Task: estimate the r2SCAN+rVV10 result for Cs3SbS4·H2O (P21/c).
Answer: cell volume per atom 28.0 Å³ per atom

As measured, BaCa2MgSi2O8 (P-3) has a volume of 12.38 Å³/atom (diffraction).
Q: What does r²SCAN give for BaCa2MgSi2O8 (P-3m1)?
A: The cell volume per atom is 12.4 Å³ per atom.